PET-OMat-S+D3(BJ) (machine-learned potential) predicts that bismuth(III) selenide (Bi₂Se₃) in #62 (biaxial ε_∥ = -3%, (010) plane) has a volume of 26.4 Å³/atom. Measurements on unstrained Bi2Se3 (Pnma) find a volume of 28.11 Å³/atom (diffraction).

PET-OMat-S+D3(BJ) (machine-learned potential) predicts that gallium niobate (GaNbO₄) in #65 (biaxial ε_∥ = +1%, (001) plane) has an energy relative to the unstrained cell of 2.402 meV/atom and a mean in-plane stress, positive in tension of 3.337 GPa.

PBE predicts that Ca2MgPbGe2 in P-4m2 has an elastic constant C44 of 9.58 GPa.

PBE+D3(BJ) predicts that Mo4S3Se4Te in Pm (-1% uniaxial strain along [010]) has a longest distance from Se to its first shell of neighbours of 2.539 Å and a mean transverse strain of 0.185 %.

rigid-ion Morse (force field) predicts that scandium aluminate (ScAlO₃) in #15 (pressurized to 8 GPa) has a volume of 9.5 Å³/atom. As measured, ScAlO3 (Pnma) at ambient pressure has a volume of 9.30 Å³/atom (293 K, diffraction).

PBEsol predicts that thallium lead iodide (TlPbI₃) in #221 has a volume of 46.8 Å³/atom. When TlPbI3 (Cmcm) is measured, the volume is 40.81 Å³/atom (diffraction).

HSEsol predicts that rutile stannic oxide in #136 (biaxial ε_∥ = -1%, (110) plane) has a calculated band gap of 2.98 eV. Measurements on SnO2 (P42/mnm) find a band gap of 3.7 eV (n-type).

PW91 predicts that Cd₂ZnSe₃ in #119 has an elastic constant C33 of 65.77 GPa, an elastic constant C44 of 23.34 GPa, a Poisson's ratio (Hill average) of 0.349, a longitudinal speed of sound in a polycrystal of 3.748 km/s, a transverse speed of sound in a polycrystal of 1.805 km/s and an elastic Debye temperature of 199.5 K.

r²SCAN+rVV10 predicts that rock-salt YSe in Fm-3m (-1% biaxial strain in the (001) plane) has a density of states within about 0.2 eV of the Fermi level of 0.474 states/eV per atom, a mean Fermi velocity of 8.777 10⁵ m/s, an energy relative to the unstrained cell of 3.505 meV/atom and a mean in-plane stress, positive in tension of -2.443 GPa.

PBE predicts that L12 trinickel aluminide has a formation energy of -0.44 eV/atom. In experiments on Ni3Al (Pm-3m), the formation enthalpy is -37.5 kcal/mol (L1_2).

PBE gives SrTiO3 in Amm2 (+1% biaxial strain in the (010) plane) (remark: without LO-TO splitting) a highest zone-center phonon of 549 cm-1. In the lab, unstrained SrTiO3 (cubic perovskite, Pm-3m) shows a highest zone-centre phonon of 546.1 cm⁻¹ (single crystal, 300 K, FTIR reflectivity).

PBEsol predicts that nickel(II) oxide (NiO) in #131 has a formation energy of -0.93 eV/atom. Experimentally, NiO (cubic, Fm-3m) has a formation enthalpy of -240 kJ/mol (298 K).